Calculated properties

We ran MS1 on La4 P1 Sn1 [P4/mmm, tetragonal] and found that its cell volume per atom is 32.5 Å^3/atom. When Br2 Ca1 Cl1 Sb1 Sr2 [P4/mmm, tetragonal] is calculated with PET-OMAD-S (machine-learned potential), the cell volume per atom is 34.1 Å^3/atom. When Ni4 W1 [I4/m, tetragonal] (ε_[110] = +2.4%, uniaxial) is calculated with PBEsol, the cell volume per atom is 11.4 Å^3/atom. When unstrained Ni4 W1 (I4/m) is measured, the volume is 11.67 Å³/atom (diffraction). We ran LDA on Ca2 Cl2 Si1 Sr1 [Immm, orthorhombic] and found that its cell volume per atom is 25.1 Å^3/atom.